First-principles data

At the DFT (PBE) level, La3Si2 (P4/mbm) (-1.5% biaxial strain in the (110) plane) shows a volume of 27.5 Å³/atom.
At the DFT (PBE) level, EuGa$_{3}$Al (I4mm, No. 107) (+2.4% uniaxial deformation along [001]) shows a volume of 21.1 Å³/atom.
At the SevenNet-l3i5 (machine-learned potential) level, CdV$_{2}$P$_{4}$O$_{14}$ (P$\bar{1}$, No. 2) shows a volume of 12.6 Å³/atom. When it is measured, the volume is 11.79 Å³/atom (diffraction).
According to SevenNet-0 (machine-learned potential), Ba3VMnO8 (R3m) has a volume of 16.5 Å³/atom.